Simulation summary

A (0001) slab of beta-Si3N4 (4.4 Å slab) was studied in DFT (LDA), where its surface formation energy equals 3.4 J/m^2. Experiment gives Si3N4 (phase not stated) a mean surface energy of 1.8 J/m² (clean powder surface). The (001) surface of SnOS in P213 (8.6 Å film) was studied in HSE06@PBE, where its E_vac − E_CBM equals 5.1 eV. Within DFT (LDA), a (101) slab of tetragonal Hf2Si in I4/mcm (10.0 Å slab) is found to have a work function Φ of 3.7 eV. Within SCAN, cubic NaAg3Li4S4 in P-43m is found to have a calculated energy band gap of 1.5 eV. Within MACE-MPA-0 (machine-learned potential), a (110) slab of orthorhombic La2Co3 in Cmce (8.5 Å slab) is found to have a surface formation energy of 1.0 J/m^2. Within DFT-PBEsol, a substitutional Mn impurity at the Fe site (next to 8 Fe) in cubic Fe9Co7 in Pm-3m (site fraction 1/18) is found to have a density of states within about 0.4 eV of the Fermi energy of 0.761 states/eV per atom, an electron spin polarization in an energy window around EF of -34.46 %, a net spin magnetic moment per cell of 71.83 μB and a maximum local spin moment of 2.696 μB. Within rSCAN, a (110) slab of monoclinic Cd2V2O7 in C2/m (16.3 Å slab) is found to have an ionization potential of 7.5 eV. Within DFT-PBEsol, a (110) slab of rocksalt KF (9.4 Å slab) is found to have an E_vac − E_CBM of 0.9 eV. Within DFT (r2SCAN), a (111)-oriented slab of Fe (thickness ≈ 7 Å, Ru substituted for the outermost Fe) is found to have a density of states within about 0.2 eV of the Fermi energy of 0.961 states/eV per atom, an electron spin polarization in an energy window around EF of 10.71 % and a maximum local spin moment of 2.825 μB. A (110) slab of orthorhombic TiSnS4 in Imma (5.0 Å slab) was studied in hybrid DFT (HSE06), where its calculated minimum direct energy gap equals 1.601 eV. A (010) slab of monoclinic TaVO5 in P21/m (9.3 Å slab) was studied in r²SCAN+rVV10, where its ionization potential equals 6.7 eV. A substitutional Ti impurity at the Sc site in orthorhombic perovskite LaScO3 (doped with 25% titanium) was studied in DFT-PBE, where its net spin magnetic moment per cell equals 1 μB and its maximum local spin moment equals 0.587 μB. Within DFT-PBEsol, monoclinic InGaAl2O6 in Cm is found to have a hole effective mass mh* harmonically averaged over directions of 0.949 m_e. Within DFT-PBEsol, rhombohedral Hf2CN in R-3m is found to have a cell length a of 3.219 Å and a unit cell dimension c of 15.76 Å. Within optB88-vdW, a (100) slab of orthorhombic ZnGeN2 (8.3 Å slab) is found to have a calculated minimum direct energy gap of 1.166 eV. Measurements on bulk ZnGeN2 (Pna21) find a band gap of 3.2 eV (powder, diffuse reflectance at room temperature). Ga2AlAs3 in Cc was studied in HSE06@PBE, where its calculated energy band gap equals 1.7 eV.